Calculated properties

Formula; Symmetry; Functional; Remark; Volume [Å³/atom]; experimental value
Ca4MgTe3S2; Imm2; GGA-PBEsol; -; 26.8; -
C₂SiTi; P3m1; MACE-MPA-0+D3(BJ) (machine-learned potential); -; 11.3; -
Ag₂Al₅Cu₂Ni; Cm; r²SCAN; -; 14.9; -
Al₃AsGaN₃; P3m1; PET-OMAD-S (machine-learned potential); -; 13.1; -
PtScZn; P6̄2m; BEEF-vdW; -; 17.9; -
AgBiSn; R3̄m; LDA; -; 27.6; -
AlNbRh₂; P4/mmm; GGA-PBEsol; -; 14.2; -
ThCrS3; Pnma; GGA-PBEsol; not the ground state; 18.4; -
Mo₃Ta₂V; P4/mmm; GGA-PBEsol; -; 15.6; -
hexagonal Pt₃U; -; r²SCAN; doubtful; 17.8; volume 17.62 Å³/atom (diffraction)
CoNi3Cu4; R3m; r²SCAN; -; 11.0; -
Hg3Zn3Se3STe2; Cm; r²SCAN; -; 27.4; -